Ni4B2P in Pnma by r2SCAN meta-GGA → total magnetic moment per atom 0.00 μ_B/atom
Mn₃H₁₃P₇O₁₇ in #1 by r2SCAN+U+rVV10 → exfoliation energy (E_exf) 6.1 meV Å⁻²
A15 Mo₃Ga in #223, (100) slab by r2SCAN meta-GGA → E_surf 2.79 J/m2
BeSnP2 in P-3m1 by r2SCAN+rVV10 → formation energy -0.03 eV atom⁻¹
Bi₆MoO₉Cl₆ in #12, (001) slab by r2SCAN+rVV10 → semilocal EA 6.95 eV, ionisation energy I at the semilocal level 8.33 eV
Si₁₅As₁₆P₂S₁₅ in #1 by rev-vdW-DF2 → formation energy -0.25 eV atom⁻¹
Ba35MnO36 in P3m1 by r2SCAN0 → atomic volume 20.2 Å3/atom
ZrNi₅ in #186 by r2SCAN meta-GGA → B0 196 GPa
TiSi₂P₂SeS in #62 by r2SCAN meta-GGA → maximum on-site magnetic moment 0.28 μB, saturation magnetic polarisation Js 0.00 T, magnitude of the spin polarization at the Fermi level 0.00 %, energy by which FM order is favored over the best competing order -18 meV per magnetic atom
Pd₂Cd₅ in #72 by r2SCAN meta-GGA → atomic volume 19.1 Å3/atom
CoAlO3 in R-3 by r2SCAN meta-GGA → formation energy -2.27 eV atom⁻¹
ZnZr(BO₃)₂ in #148 by HSE06 hybrid DFT → calculated min. direct gap 5.96 eV, density ρ 4.57 g/cm^3, energy above the convex hull of competing phases 61 meV atom⁻¹
SrSi(BO3)2 in Ibam by r2SCAN meta-GGA → density ρ 3.15 g/cm^3, energy above the convex hull of competing phases 86 meV atom⁻¹, cohesion energy 6.48 eV atom⁻¹
Ca₂LaMg₂Ge₂O₈(AsO₄) in #142 by r2SCAN meta-GGA → calculated VBM–CBM gap 3.80 eV
Ag₂CdSnS₄ in #6 by HSE06 hybrid DFT → calculated VBM–CBM gap 0.42 eV
KCu₂PS₄ in #154 by HSE06 hybrid DFT → atomic volume 20.3 Å3/atom
KPbBiTeO₆ in #146 by r2SCAN meta-GGA → total magnetic moment per atom 0.00 μ_B/atom
Ga₃Te₂S in #8 by HSE06 hybrid DFT → calculated VBM–CBM gap 1.40 eV
BiGaSe₃ in #40 by DD-r2SCANH with spin-orbit coupling → difference between the lowest direct and fundamental band gaps (E_dir − Eg) in DD-r2SCANH 0.09 eV
C16 Zr₂Fe by r2SCAN meta-GGA → atomic volume 19.0 Å3/atom [experiment: volume = 19.01 Å³/atom (diffraction)]
Ca₁₅OsO₁₆ in #63 by r2SCAN meta-GGA → calculated VBM–CBM gap 2.38 eV
Ga23SbB8N32 in P1 by HSE06 hybrid DFT → atomic volume 10.6 Å3/atom
Mg₅Ti₃O₈ in #187, (0001) slab by r2SCAN meta-GGA → E_surf 1.61 J/m2
rock-salt MgO, (100) slab by r2SCAN meta-GGA → E_surf 1.09 J/m2 [experiment: surface energy = 1.2 J/m² (NaCl structure, (100) face, cleavage)]